Formula & Symmetry & expt. & Method & Remark & Theoretical band gap E$_g$ [eV] \\
\hline
Cu$_3$BS$_4$ & I$\bar{4}$2m & - & hybrid DFT (HSE06) & - & 0.0 \\
ordered Mg$_{0.5}$Zn$_{0.5}$S & I$\bar{4}$2d & - & hybrid DFT (HSE06) & - & 3.9 \\
Sc2Au3Ga5 & Cmc21 & - & DFT (r2SCAN) & - & 0.0 \\
Cu2HgSiSeS3 & Cm & - & HSEsol & - & 1.5 \\
TiHf$_3$Sr$_4$O$_{12}$ & P$\bar{1}$ & - & hybrid DFT (HSE06) & - & 4.3 \\
GaLa$_2$P & Cmcm & - & hybrid DFT (HSE06) & - & 0.0 \\
ordered AgTe$_{0.5}$S$_{1.5}$ & Cc & - & hybrid DFT (HSE06) & - & 1.7 \\
Sn$_3$SrO$_4$ & P$\bar{6}$2c & - & DFT (r2SCAN) & - & 2.0 \\
PtMgF$_6$ & Fm$\bar{3}$m & - & DD-RSH-CAM with spin-orbit coupling & - & 8.6 \\
RhGdTe & F$\bar{4}$3m & - & hybrid DFT (HSE06) & - & 0.8 \\
RbLiZnTe2 & I-4m2 & - & DD-r²SCANH with spin-orbit coupling & - & 2.8 \\
hafnon (hafnium orthosilicate) & - & HfSiO4 (amorphous): band gap 6.0 eV & hybrid DFT (HSE06) & - & 7.3 \\
PtZrGe & Pnma & - & TASK & - & 0.0 \\
sodium manganese silicate & Pc & - & hybrid DFT (HSE06) & - & 4.0 \\
Lu$_2$Ba$_3$O$_6$ & Cmce & - & hybrid DFT (HSE06) & - & 3.9 \\
ZnCdMg$_2$S$_4$ & I$\bar{4}$2m & - & DD-r²SCANH with spin-orbit coupling & - & 4.2 \\
lutetium oxysulfide & P$\bar{3}$m1 & optical gap 4.48 eV (at an unstated temperature, by diffuse reflectance, on a powder) & an optimally tuned hybrid with spin-orbit coupling & - & 4.9 \\
gamma-SeO2 & Pmc21 & - & r²SCAN+rVV10 & - & 4.1 \\
Zn$_2$MgS$_3$ & Cmc2$_1$ & - & DFT (r2SCAN) & - & 3.2 \\
Ba$_4$KO$_5$ & I4/m & - & r²SCAN+rVV10 & - & 0.0 \\
Na2BaSnS4 & I-42m & Na2BaSnS4 (tetragonal, I-42d): band gap 3.27 eV (single crystal) & DFT (r2SCAN) & - & 3.0 \\
Mg$_3$SeS$_2$ & P$\bar{3}$m1 & - & PBE0 & - & 3.6 \\
Nd$_{2}$PbO & I$\bar{4}$2d & - & hybrid DFT (HSE06) & 4f levels left out & 0.1 \\
BeCdSe$_2$ & Pna2$_1$ & - & DFT (r2SCAN) & - & 2.4 \\
SnSr$_2$Se$_4$ & Ama2 & - & hybrid DFT (HSE06) & - & 2.9 \\
Zn$_6$K$_2$O$_7$ & P4$_2$/mnm & - & hybrid DFT (HSE06) & - & 2.6 \\
silver sulphate & Fd$\bar{3}$m & Ag2SO4 (Fddd): optical gap 3.86 eV (at room temperature, by diffuse reflectance, on a polycrystalline sample) & DFT (r2SCAN) & - & 1.6 \\
tetragonal strontium molybdate & - & - & DD-RSH-CAM with spin-orbit coupling & - & 7.0 \\
Ga$_2$MgGeN$_4$ & I$\bar{4}$ & - & TASK & - & 3.1 \\
Ga$_2$CdGeAs$_4$ & I$\bar{4}$2m & - & hybrid DFT (HSE06) & - & 0.9 \\
BaBi2O4 & C2/m & - & HSE06+D3 & - & 3.7 \\
Ca2V2O7 & P-1 & band gap 2.67 eV (powder, UV-visible absorption edge) & hybrid DFT (HSE06) & - & 4.7 \\